Sr$_2$BeAs$_2$ (Ibam) by DFT-PBE -> magnetic moment per atom 0.00 μ_B/atom
ZrGeSi (Cmcm) by DFT-r2SCAN -> magnetic moment per atom 0.00 μ_B/atom
MgZnS$_2$ (I$\bar{4}$2d) by DFT-r2SCAN -> atomic volume 21.1 Å3/atom
ZnIr$_2$Te$_4$ (Fd$\bar{3}$m) by DFT-r2SCAN -> ΔE$_f$ -0.36 eV atom⁻¹
Li$_2$GeTeO$_6$ (R3) by DD-r2SCANH with spin-orbit coupling -> calculated band gap 6.92 eV [experimental value: band gap 4.65 eV (powder, diffuse reflectance)]
NaLiO (P4/nmm) by DFT-r2SCAN -> magnetic moment per atom 0.00 μ_B/atom
HfZrN$_2$ (P6$_3$/mmc) by DFT-r2SCAN -> atomic volume 11.9 Å3/atom
Cs3NiO6 (Cm) by the learned potential PET-OMATPES, at its own relaxed structure and not DFT's -> MLIP-relaxed volume 22.71 Å3/atom, formation energy ΔE$_f$ with structures relaxed and evaluated by a machine-learned interatomic potential -1.055 eV atom⁻¹, ML-potential decomposition energy (negative if stable, all structures relaxed with the same potential) 37 meV/atom